MgZn2-type ThMn2: theory against experiment

Lattice constant a
- calculated, DFT-r2SCAN: 5.534 Å
- measured: 5.476 Å (MgZn2 type (C14))
- measured: 5.485 Å (C14)

Lattice constant c
- calculated, DFT-r2SCAN: 9.19 Å
- measured: 8.95 Å (X-ray precession and powder diffraction)
- measured: 8.931 Å (MgZn2 type (C14))
- measured: 8.896 Å (C14)